DFT results

Compound; Space group; System; Method; Result; experiment
ZrTaN2; P-6m2; -; DFT-PBE; "a 3.065 Å; c-axis lattice parameter 5.580 Å; crystal density 10.98 g/cm³; mean nearest-neighbour (NN) spacing 2.232 Å; average distance between Zr and its 6 nearest neighbours 2.297 Å"; -
In4AlB3Sb4As4; Imm2; -; DFT-PBE; formation energy per atom 0.20 eV/atom; -
WOS; Cmmm; -; PET-MAD-S 1.6 (machine-learned potential); V/N 14.4 Å^3/atom; -
Fe3NiB2; Fmm2; -; DFT-PBEsol; "electron spin polarization in an energy window around E_F -15.53 %; highest spin magnetic moment among all atomic sites 2.006 Bohr magnetons"; -
BaSrCuO2Br; R3m; (11-20) surface, film thickness 6.1 Å; DFT-PBE; EA 1.77 eV; -
Sb4Se3Te3; P-1; substitutional bismuth on the selenium site (6-fold site), 1 out of 9; PBE+D3(BJ); substitution energy 1.33 eV; -
beta-manganese dioxide; P42/mnm; -; DFT (LDA); "mean density of states in a window of roughly ±0.4 eV centred on E_F 0.276 states/eV per atom; highest spin magnetic moment among all atomic sites 2.582 Bohr magnetons"; ordered moment 2.34 μB (rutile, for Mn, neutron scattering)
YInScAlO6; R3; -; DFT-r2SCAN; formation energy per atom -3.17 eV/atom; -
Ga8PAs6Sb; Pmm2; neutral antimony-on-arsenic antisite (site 2 of 3), 32-atom supercell, referenced to the pure elements; DFT-PBEsol; formation energy E_f 0.68 eV; -
L10 NiFe; P4/mmm; (110) surface, 5.2 Å film; DFT-PBEsol; workfunction 4.81 eV; -
Ta2VC3; Immm; (010) surface, film thickness 8.7 Å; DFT-PBE; workfunction 3.89 eV; -
Ta5NbN3; Cm; -; DFT-PBE; V/N 13.5 Å^3/atom; -